Computed values

r2SCAN+rVV10 run on bismuth selenide(100) slab (space group Pnma, no. 62), slab thickness = 5.8 Å finished: electron affinity χ = 4.39 eV
GGA-PBEsol run on wurtzite zinc sulfide(10-10) slab, slab thickness = 9.8 Å finished: electron affinity χ = 3.67 eV [experimental value: ZnS (zincblende, F-43m): electron affinity 3.9 eV]
TPSS run on β-silver selenide(100) slab, slab thickness = 4.5 Å finished: electron affinity χ = 4.06 eV
r2SCAN+D4 run on Sb2S3 (space group R-3m), sheet, 1 layer finished: electron affinity χ = 4.96 eV
GGA-PBE run on Ba3Cd2Sb4(010) slab (space group C2/m, no. 12), slab thickness = 4.9 Å finished: electron affinity χ = 2.75 eV
GGA-PBE run on α-tellurium dioxide(001) slab, slab thickness = 7.4 Å finished: electron affinity χ = 2.40 eV
GGA-PBE run on GaAlNP (space group R3m), (11-20) surface, 7.1 Å film finished: electron affinity χ = 4.43 eV
revPBE run on thallium iodide(001) slab (space group Fm-3m, no. 225), slab thickness = 14.2 Å finished: electron affinity χ = 2.67 eV [experimental value: TlI (Cmcm): electron affinity 3 eV (p-type)]
RPBE run on ordered InSe0.5S0.5, free-standing 2D crystal (remark: doubtful) finished: electron affinity χ = 4.26 eV
revTPSS run on ordered Mg0.8Cd0.2S(11-20) slab (space group R3m, no. 160), slab thickness = 8.1 Å finished: electron affinity χ = 3.39 eV
GGA-PBE run on SSbScSeTe, free-standing 2D crystal (remark: doubtful) finished: electron affinity χ = 4.68 eV
HSE06@PBE run on ordered Al0.4In0.2Ga0.4P0.6As0.4(010) slab (space group Cm, no. 8), slab thickness = 8.0 Å finished: electron affinity χ = 3.77 eV
TPSS run on titanium orthosilicate(100) slab (space group Cmmm, no. 65), slab thickness = 12.6 Å finished: electron affinity χ = 6.22 eV
GGA-PBE run on Si2CGe (space group Pmn21), (100) surface, 6.7 Å film finished: electron affinity χ = 4.40 eV
LDA run on cubic gallium arsenide(110) slab, slab thickness = 8.1 Å finished: electron affinity χ = 4.19 eV [experimental value: electron affinity 4.07 eV (single crystal, (110) face, photoelectric threshold minus gap)]
GGA-PBE run on perovskite barium zirconium sulfide(001) slab (space group Pnma, no. 62), slab thickness = 10.5 Å (remark: doubtful: a label or description may not fit the structure that was computed) finished: electron affinity χ = 4.75 eV
GGA-PBE run on β-silicon nitride(0001) slab, slab thickness = 7.3 Å finished: electron affinity χ = 4.03 eV [experimental value: Si3N4 (amorphous): electron affinity 2.1 eV]
RPBE+D3(BJ) run on indium monosulfide (space group P63/mmc, no. 194), free-standing 2D crystal, 1 monolayer finished: electron affinity χ = 4.54 eV
GGA-PBEsol run on cesium hexachlorogermanate(111) slab (space group Fm-3m, no. 225), slab thickness = 11.8 Å finished: electron affinity χ = 4.25 eV
HSE06@PBE run on ordered Mg0.5Zn0.5O(11-20) slab (space group R3m, no. 160), slab thickness = 6.5 Å finished: electron affinity χ = 3.30 eV
GGA-PBEsol run on NbNiO4(001) slab (space group P2/c, no. 13), slab thickness = 7.5 Å finished: electron affinity χ = 6.63 eV
LDA run on ordered SnS0.2Se0.8(11-20) slab (space group R-3m, no. 166), slab thickness = 8.4 Å finished: electron affinity χ = 4.04 eV
optB88-vdW run on Al2AsSb (space group R3m), (11-20) surface, 6.3 Å film finished: electron affinity χ = 5.14 eV
r²SCAN run on silicon-I(111) slab, 15.7 Å thick hydrogen-passivated film finished: electron affinity χ = 3.77 eV
HSE06@PBE run on GeSiO4 (space group Cmmm), (100) surface, 9.1 Å film finished: electron affinity χ = 4.67 eV
GGA-PBEsol run on AlAs2Ga2P(100) slab (space group I-4m2, no. 119), slab thickness = 4.0 Å finished: electron affinity χ = 3.81 eV
PBE0@PBE run on ordered GaSe0.5S0.5 (space group Cm, no. 8), free-standing 2D crystal, 2L (remark: doubtful) finished: electron affinity χ = 3.08 eV
GGA-PBEsol run on zinc-blende boron nitride(110) slab, slab thickness = 5.1 Å finished: electron affinity χ = 4.03 eV [experimental value: BN (cubic, F-43m): electron affinity -0.3 eV]
GGA-PBE run on magnesium germanium phosphide(010) slab (space group Pna21, no. 33), slab thickness = 12.2 Å finished: electron affinity χ = 4.07 eV
PW91 run on HfO2 (space group P42/nmc), (100) surface, 5.4 Å film finished: electron affinity χ = 2.01 eV [experimental value: HfO2 (phase not stated): electron affinity 2.7 eV]
PBE+D3(BJ) run on α-PbO2-type germanium dioxide(100) slab, slab thickness = 4.3 Å finished: electron affinity χ = 5.72 eV
PBE+D3 run on zinc-blende indium phosphide(110) slab, slab thickness = 10.5 Å finished: electron affinity χ = 4.14 eV [experimental value: electron affinity 4.4 eV ((110) face, derived from the photoelectric threshold)]